First-principles data

We ran r2SCAN on Mg4Rh3Cu (space group R-3m) and found that its basal-plane ρ<sub>e</sub>-ph at 300 K is 7.717 μΩ-cm, its c-axis electron-phonon resistivity at 300 K is 8.106 μΩ-cm, its electron-phonon coupling parameter is 0.168 and its conduction-electron mean free path at 300 K is 19.27 nm.
We ran HSE06 on In3GaP2As2 (space group Amm2) and found that its E<sub>f</sub> is -0.36 eV per atom.
We ran PBEsol on Pt2SnSiS2 (space group P21) (remark: doubtful) and found that its ε<sub>s</sub> is 23.0.
In the lab, CuCNS (Pbca) shows a volume of 16.53 Å³/atom (diffraction). We ran MACE-MPA-0 (machine-learned potential) on β-CuCNS (space group P6<sub>3</sub>mc) and found that its cell volume per atom is 17.9 Å³ per atom.
When tetragonal Ba<sub>2</sub>AgO<sub>4</sub> (space group I4/mmm) is calculated with r2SCAN, the electrical resistivity at 300 K is 28.0 μΩ-cm.
When AuInPd2 (space group P4/mmm) is calculated with LDA (remark: doubtful: it includes the strain energy of another functional's geometry), the E<sub>f</sub> is -0.37 eV per atom.
We ran vdW-DF on tetragonal V<sub>2</sub>MnIr<sub>3</sub> (space group P4/mmm) (remark: doubtful) and found that its DOS near E<sub>F</sub> (about ±0.4 eV) is 1.164 states/eV per atom, its spin polarization near E<sub>F</sub> is -29.87 % and its maximum local spin moment is 3.459 μ_B.
We ran PBEsol on rhombohedral Ge<sub>3</sub>C (space group R-3m) (+2.4% biaxial strain parallel to (0001)) (remark: without LO-TO splitting) and found that its maximum zone-center phonon frequency (no LO-TO splitting) is 623 1/cm.
When orthorhombic MgCdZn<sub>4</sub>Se<sub>6</sub> (space group Pmm2) is calculated with r2SCAN, the hole eff. mass (directional harmonic avg.) is 0.358 m0.
When monoclinic Zr<sub>2</sub>IClBr<sub>4</sub> (space group Pm) is calculated with rev-vdW-DF2 (remark: doubtful: it includes the strain energy of another functional's geometry), the ΔH<sub>mix</sub> relative to ZrIBr<sub>2</sub> (Ama2) and ZrClBr<sub>2</sub> (Ama2) is 2.974 meV/atom.
We ran r2SCAN on L12 TiCo3 (space group Pm-3m) (-2.4% biaxial strain in the (110) plane) (remark: doubtful) and found that its magnetic moment per atom is 0.69 μB/atom.
We ran AM05 on orthorhombic Na<sub>2</sub>InI<sub>3</sub> (space group Immm) and found that its calculated band gap E<sub>g</sub> is 2.35 eV.
When FeSi-type RuGe is calculated with HSE06, the E<sub>f</sub> is -0.46 eV per atom.
When cubic RbPN<sub>2</sub> (space group Fd-3m) is calculated with r2SCAN, the bulk modulus K is 186 GPa.
When orthorhombic VIr (space group Cmcm) is calculated with PBEsol (remark: doubtful), the electron-phonon coupling parameter is 0.352 and the conduction-electron mean free path at 300 K is 8.340 nm.
We ran r2SCAN on trigonal SnGeSi (space group P-3m1) (+1.5% biaxial strain parallel to (0001)) and found that its cell volume per atom is 26.2 Å³ per atom.
When hexagonal vanadium monosulfide (space group P-6m2) is calculated with r2SCAN, the DOS near E<sub>F</sub> (about ±0.2 eV) is 0.735 states/eV per atom, the average Fermi velocity is 3.534 10⁵ m/s, the directionally averaged bare plasma frequency is 4.602 eV, the ab-plane unscreened plasma frequency is 4.148 eV, the ω<sub>p</sub> ∥ c is 5.397 eV and the product of resistivity and electron mean free path, averaged over directions is 9.354 10⁻¹⁶ Ω m².
We ran PBEsol on monoclinic TaVW<sub>2</sub> (space group P2/m) and found that its E<sub>f</sub> is -0.05 eV per atom.
We ran SevenNet-l3i5 (machine-learned potential) on monoclinic HfMo<sub>2</sub>TiN<sub>2</sub> (space group Pm) (remark: without LO-TO splitting) and found that its maximum zone-center phonon frequency (no LO-TO splitting) is 533 1/cm.
We ran PBEsol on rhombohedral Ba<sub>2</sub>AgSb (space group R3m) and found that its hole eff. mass (directional harmonic avg.) is 0.742 m0, its Hill shear modulus is 8.86 GPa, its modulus of elasticity (Hill average) is 23.08 GPa, its c<sub>11</sub> is 32.41 GPa and its c<sub>12</sub> is 16.28 GPa.
We ran PBEsol on hexagonal SrZnAg (space group P-6m2) (at the lattice parameters of SrAuAg) and found that its DOS near E<sub>F</sub> (about ±0.2 eV) is 0.611 states/eV per atom, its directionally averaged bare plasma frequency is 5.297 eV, its ab-plane unscreened plasma frequency is 5.778 eV, its ω<sub>p</sub> ∥ c is 4.172 eV, its product of resistivity and electron mean free path, averaged over directions is 14.20 10⁻¹⁶ Ω m² and its (ρλ)_ab is 12.15 10⁻¹⁶ Ω m².
We ran LDA on AuGaSe2 (space group P42/m) and found that its c<sub>13</sub> is 8.86 GPa, its c<sub>33</sub> is 59.08 GPa, its c<sub>44</sub> is 3.40 GPa, its Poisson's ratio (Hill) is 0.325, its longitudinal acoustic velocity (polycrystalline average) is 1.981 km s⁻¹ and its isotropic aggregate V<sub>S</sub> is 1.008 km s⁻¹.
We ran PBEsol on hexagonal RbBrF<sub>2</sub> (space group P6<sub>3</sub>/mmc) (+2% biaxial strain parallel to (0001)) and found that its energy relative to the unstrained structure is 1.036 meV/atom and its mean in-plane normal stress in the tension-positive convention is 0.352 GPa.
When orthorhombic cadmium metaborate (space group Cccm) (-0.8% [100] uniaxial strain) is calculated with r2SCAN, the cell volume per atom is 9.3 Å³ per atom.